Compound & Space group & System & experiment & Method & Remark & Result \\
\hline
Ga4As3Sb & Cm & +0.5% biaxial strain in the (001) plane & GaAs0.75Sb0.25 (alloy, F-43m): band gap 1.08 eV (film, 300 K, photoemission) & rev-vdW-DF2 & - & calculated energy gap 0.00 eV \\
spinel cobalt(II) orthosilicate & - & - & Co2SiO4 (Pnma): ordered moment 3.9 μB (for Co, 4.2 K, Co1 (4a) site, neutron diffraction) & r²SCAN & - & density of states N(E) averaged over approximately E$_{F}$ ± 0.4 eV 0.546 states/eV per atom; degree of spin polarisation around E$_{F}$ -99.92 %; largest on-site spin moment 2.675 μ_B \\
Ta2GeTe & Imm2 & -3% biaxial strain in the (010) plane & - & GGA-PBEsol & - & length of lattice vector a 3.420 Å; cell parameter along the b axis 3.730 Å; lattice parameter c 11.56 Å; density 12.66 g/cm³; nearest-neighbor distance averaged over all atoms 2.647 Å; shortest Ge–neighbor distance in the first coordination shell 2.612 Å \\
InN$_{2}$Y & P4/mmm & at the lattice parameters of YScN$_{2}$ & - & PET-MAD-S 1.6 (machine-learned potential) & - & B$_{0}$ 200 GPa \\
Mo3ReS8 & P-6m2 & -3% biaxial strain in the (0001) plane & - & PBE+D3(BJ) & - & calculated energy gap 0.00 eV \\
AlGa$_{3}$N$_{4}$ & Cm & - & - & GGA-PBEsol & - & relative energy taking the Pm atomic ordering with 38% unlike-species pairs as zero 0.592 meV/atom \\
MgO$_{3}$Zn$_{2}$ & C2/m & - & - & GGA-PBEsol & - & length of lattice vector a 15.62 Å; cell parameter along the b axis 3.011 Å; lattice parameter c 5.208 Å; density 5.840 g/cm³; nearest-neighbor distance averaged over all atoms 2.117 Å; angle β between the conventional lattice vectors a and c 109.4 ° \\
titanium(III) oxide chloride & Pmmn & (001)-plane biaxial strain: +1.5% & unstrained TiOCl (Pmmn): volume 17.06 Å³/atom (diffraction) & r2SCAN+D3(BJ) & - & mean atomic volume 16.3 Å³/atom \\
magnesium germanium nitride & P3m1 & - & - & WC & - & formation enthalpy -0.44 eV per atom \\
MgO$_{2}$Zn & Pmn2$_{1}$ & (001) plane strained biaxially by +2%, remaining dimensions unchanged & - & GGA-PBEsol & - & orientationally averaged effective hole mass (harmonic average) 0.803 mₑ; total energy per atom referenced to zero strain 8.327 meV/atom; mean in-plane stress σ$_{∥}$ (positive = tensile) 5.678 GPa \\
Ba$_{2}$Co$_{2}$O$_{5}$ & Ima2 & - & - & PBE+U & - & largest on-site spin moment 2.620 μ_B \\
cubic barium titanium oxide & - & - & band gap 3.41 eV (thermal gap from high-temperature equilibrium conductivity (above 600 C), conductivity minimum vs PO2) & DFT-LDA & - & calculated E$_{g}$ (direct) 1.834 eV \\
FeO$_{6}$Pb$_{2}$Ta & Fm$\bar{3}$m & at the lattice parameters of ScPb$_{2}$TaO$_{6}$ & - & r²SCAN & - & net magnetic moment μ 0.50 μB per atom \\
griceite (lithium fluoride) & - & uniaxial [001] strain of -1% & unstrained LiF (Fm-3m): static permittivity 9.27 (293 K, at 1 MHz) & GGA-PBE & - & ε$_{s}$ 10.2 \\
SbVSe4 & P-6m2 & - & - & DFT-LDA & doubtful: it includes the strain energy of another functional's geometry & formation enthalpy -0.26 eV per atom \\
Cu$_{2}$In$_{2}$S$_{3}$Se & C2 & - & CuInS1.5Se0.5 (alloy, I-42d): band gap 1.3 eV (film, spray pyrolysis) & r²SCAN & - & calculated E$_{g}$ (direct) 0.289 eV \\
NbSe$_{5}$Ta & I4mm & P = 4 GPa & - & GGA-PBEsol & - & volume strain ε$_{V}$ -10.76 % \\
Cd3In2O6 & R3m & - & - & SevenNet-0 (machine-learned potential) & without LO-TO splitting & ω$_{max}$(Γ) 514 cm^-1 \\
PdNiTe4 & P2/m & - & - & DFT-LDA & - & calculated energy gap 0.00 eV \\
Ag$_{2}$O$_{2}$Pd & Immm & (001)-plane biaxial strain: +1.2% & - & WC & - & calculated energy gap 0.00 eV \\
Si$_{5}$Sn & P3m1 & - & - & GGA-PBEsol & - & isotropic shear modulus μ (Hill approximation) 46.44 GPa; VRH-averaged elastic modulus E 116.5 GPa; stiffness matrix element C11 142.6 GPa; stiffness matrix element C12 51.02 GPa; stiffness matrix element C13 39.44 GPa; stiffness matrix element C33 167.4 GPa \\
FHV$_{2}$ & P$\bar{4}$m2 & at the lattice parameters of Ti$_{2}$HF & - & GGA-PBE & - & nearest-neighbor distance averaged over all atoms 1.872 Å; avg. NN distance at the V site (2 neighbors) 1.737 Å \\
Lu$_{3}$N$_{4}$Zr & Pm$\bar{3}$m & - & - & PET-OMAD-S (machine-learned potential) & - & speed of sound (longitudinal, polycrystalline) 6.188 km/s; shear sound speed (polycrystalline) 3.793 km/s; Θ$_{D}$ (elastic) 539.1 K \\
fluorite-type Ga$_{2}$Pt & Fm$\bar{3}$m & - & a = 5.91 Å (C1 (fluorite or antifluorite type)) & GGA-PBEsol & - & density 10.70 g/cm³; nearest-neighbor distance averaged over all atoms 2.564 Å; length of lattice vector a 5.922 Å; avg. NN distance at the Pt site (8 neighbors) 2.564 Å \\